Computed values

At the HSE06+D3 level, beta-BFe (#62) shows an atomic volume of 8.5 Å³/atom. In the lab, it shows a volume of 8.23 Å³/atom (300 K, diffraction).
According to PBEsol, B2 LuIr (Pm-3m) has an atomic volume of 18.2 Å³/atom. Experiment gives it a volume of 18.50 Å³/atom (diffraction).
According to r2SCAN0, Ba5In4Te4S7 (Imm2) has an atomic volume of 32.0 Å³/atom. Experimentally, it has a volume of 31.43 Å³/atom (293 K, diffraction).
According to B3LYP, B6Na3O13V (#19) (remark: it relaxed far from the starting structure) has an atomic volume of 11.2 Å³/atom. Experiment gives it a volume of 10.77 Å³/atom (273 K, diffraction).